{"formula": "orthorhombic Al2SiO5", "sg": "#63", "xc": "PBE", "volume per atom [Å³ per atom]": 9.6, "measured": "Al2SiO5 (P-1): volume 9.14 Å³/atom (diffraction)"}
{"formula": "trigonal In2HfTiSi2", "sg": "#164", "xc": "PBE", "volume per atom [Å³ per atom]": 18.6}
{"formula": "tetragonal perovskite KNbO3", "case": "uniaxial strain ∥ [110]: -0.75%", "xc": "PET-OMAD-S (machine-learned potential)", "volume per atom [Å³ per atom]": 12.8, "measured": "unstrained KNbO3 (P4mm): volume 12.98 Å³/atom (diffraction)"}
{"formula": "stannite Cu2CdSnSe4", "sg": "#121", "case": "under an applied pressure of 4 GPa", "xc": "LDA", "volume per atom [Å³ per atom]": 22.3, "measured": "Cu2CdSnSe4 (I-42m) at ambient pressure: volume 24.26 Å³/atom (diffraction)"}
{"formula": "zinc-blende HgTe", "case": "uniaxial strain ∥ [110]: -0.8%", "xc": "MACE-MPA-0 (machine-learned potential)", "volume per atom [Å³ per atom]": 37.0, "measured": "unstrained HgTe (F-43m): volume 33.85 Å³/atom (diffraction)"}
{"formula": "monoclinic Ti4CN3", "sg": "#12", "case": "biaxially strained by -1% in the (010) plane", "xc": "GFN1-xTB (tight binding)", "volume per atom [Å³ per atom]": 9.3}
{"formula": "trigonal Ga2AlInN2As2", "sg": "#156", "xc": "RPBE+D3", "volume per atom [Å³ per atom]": 18.3}
{"formula": "rhombohedral Co3Ag3Sn2", "sg": "#160", "case": "NSP calculation", "xc": "PBE", "volume per atom [Å³ per atom]": 16.3}
{"formula": "CuCo2", "sg": "P-6m2", "xc": "MACE-MPA-0 (machine-learned potential)", "volume per atom [Å³ per atom]": 11.3}
{"formula": "orthorhombic Ta2NbSi6", "sg": "#21", "case": "biaxially strained by -1.6% in the (100) plane", "xc": "PBE", "volume per atom [Å³ per atom]": 14.3}
{"formula": "orthorhombic CoCuAl2", "sg": "#67", "xc": "PET-OMAD-S (machine-learned potential)", "volume per atom [Å³ per atom]": 12.1}
{"formula": "orthorhombic ordered Ge0.375Si0.625", "sg": "#38", "xc": "PET-MAD-S 1.6 (machine-learned potential)", "volume per atom [Å³ per atom]": 21.1}